crystal & space group & theory & E$_f$ [eV/atom] & lab value \\
\hline
PtSnS & Pca21 & DFT-HSE06 & -0.68 & - \\
rutile-type zirconia & - & r2SCAN+rVV10 & -3.73 & ZrO2 (P21/c): formation enthalpy -1101 kJ/mol (at 298.15 K) \\
Be2PdS3 & Imm2 & DFT-r2SCAN & -0.73 & - \\
BaMg$_2$In$_2$ & I4/mmm, #139 & r2SCAN+rVV10 & -0.42 & - \\